Task: estimate the MACE-MPA-0 (machine-learned potential) result for LaFe2AsN in Cmcm, #63 (+2% (100) biaxial strain).
Answer: energy relative to the unstrained cell 4.220 meV/atom and mean in-plane stress, positive in tension 2.200 GPa

Task: estimate the GGA-PBEsol result for Ge7Sn5 in R3, #146.
Answer: formation energy 0.0 eV per atom

Q: What does GGA-PBE give for Hf3VCN3 in Amm2, #38 (strained +1.5% in shear between [010] and [001])?
A: The density of states within about 0.2 eV of the Fermi level is 0.363 states/eV per atom, the spin polarisation near the Fermi level is 12.15 %, the largest spin moment on one atom is 0.947 μB, the energy relative to the unstrained cell is 1.198 meV/atom and the shear stress is 2.246 GPa.

Q: What does CHGNet 0.3.0 (machine-learned potential) give for spinel-type Fe2AlO4 (-0.75% (111) biaxial strain)?
A: The energy relative to the unstrained cell is -2.304 meV/atom and the mean in-plane stress, positive in tension is -0.722 GPa.

Task: estimate the r²SCAN result for Mo2PtSe2Te4 in P3m1, #156 (remark: doubtful: it includes the strain energy of another functional's geometry).
Answer: formation energy -0.2 eV per atom

Task: estimate the GGA-PBE result for Ba2FeVO6 in P4/mmm, #123.
Answer: volume 13 Å³ per atom

Task: estimate the EAM (force field) result for TiCu in P-6m2, #187 (under 10 GPa) (remark: doubtful: it relaxed to a cell whose proportions differ from the given one's by over 8%).
Answer: volume 14 Å³ per atom
In experiments on TiCu (P4/mmm) at ambient pressure, the volume is 14.08 Å³/atom (diffraction).

Q: What does LDA give for GaAlAsSb in R3m (remark: doubtful: it includes the strain energy of another functional's geometry)?
A: The formation energy is -0.2 eV per atom.

Task: estimate the GGA-PBE result for fluorite-type SrCl2 in Fm-3m.
Answer: density 3.018 g/cm³, mean distance to the nearest neighbour 3.048 Å, lattice constant a 7.039 Å and mean distance from the Cl site to its 4 nearest neighbours 3.048 Å
In experiments on it, the density is 3.052 g/cm³ (cubic, 298 K) and a = 7 Å (cubic).

Task: estimate the GGA-PBE result for ZrTiSi2 in Pmmm (at 9 GPa).
Answer: volume 15 Å³ per atom

Task: estimate the r²SCAN result for TiGe2O6 in C2, #5 (-3% (010) biaxial strain).
Answer: mean electron effective mass 1.22 electron masses

Task: estimate the GGA-PBEsol result for InGaN2 in P3m1, #156 (+1% (0001) biaxial strain).
Answer: volume 14 Å³ per atom